Calculations on NaAg4Br5 [C2/m] with MACE-MPA-0 (machine-learned potential) yield a shear modulus (Hill average) of 8.79 GPa and a Young's modulus (Hill average) of 24.29 GPa.
With DFT (LDA), we obtain for the W-Ti compound WTi₃ [#10] a density of states within about 0.2 eV of the Fermi level of 1.407 states/eV per atom and a mean Fermi velocity of 2.368 10⁵ m/s.
With DFT-HSE06, we obtain for beta-Si3N4 [P63/m] (started as P63) a computed smallest direct gap of 5.936 eV. When Si3N4 (c (cubic), Fd-3m) is measured, the band gap is 4.8 eV.
With PET-MAD-S 1.6 (machine-learned potential), we obtain for Mg₂SSe [#156] a formation energy of -1.57 eV per atom.
With DFT-PBE, we obtain for R8 Sn [#148] (at 2.5 GPa) a volume of 29.8 Å³ per atom. When Sn (I41/amd) at ambient pressure is measured, the volume is 27.06 Å³/atom (298 K, diffraction).
Calculations on InGaNAs [P3m1] with DFT-PBEsol yield a density of states within about 0.2 eV of the Fermi level of 0.340 states/eV per atom.
With DFT (LDA), we obtain for t-ZrO₂ (remark: doubtful: it includes the strain energy of another functional's geometry) a formation energy of -3.83 eV per atom. As measured, ZrO2 (monoclinic, P21/c) has a formation enthalpy of -261.5 kcal/mol (298 K).
Calculations on Cu₂PbGeS₄ [#82] (+2.4% biaxial strain in the (001) plane, other dimensions held) with DFT-r2SCAN (remark: without LO-TO splitting) yield a highest zone-center phonon of 320 cm⁻¹.
Calculations on MgCdS₂ (magnesium cadmium sulfide) [#166] (-2.4% uniaxial strain along [11-20], other dimensions held) with DFT-PBE yield a hole mass (harmonic mean over directions) of 0.740 m_e, an energy relative to the unstrained cell of 5.100 meV/atom and a uniaxial stress, positive in tension of -3.355 GPa.
With MACE-MPA-0 (machine-learned potential), we obtain for CaCu₂O₄ (calcium copper oxide) [#88] (-1.5% biaxial strain in the (001) plane) a volume of 11.2 Å³ per atom.
With DFT-PBE, we obtain for Cr₅Te₈ (chromium telluride) [#164] a volume of 25.3 Å³ per atom.
Calculations on SnGe₃Se₃Te [#6] (+1.8% shear strain between [100] and [010]) with HSE06@PBE yield a computed band gap of 0.65 eV.
Calculations on EuY₂O₄ (europium yttrium oxide) [#227] with PBE+U yield a formation energy of -3.75 eV per atom.
Calculations on Fe₂VAs₃ (iron vanadium arsenide) [#6] with DFT-PBE yield a volume of 14.3 Å³ per atom.
With PET-OMAD-S (machine-learned potential), we obtain for HfZrN2 [P3m1] a formation energy of -1.92 eV per atom.
With DFT (LDA), we obtain for Sc₅SbSe₄Te₅ [#8] a formation energy of -1.21 eV per atom.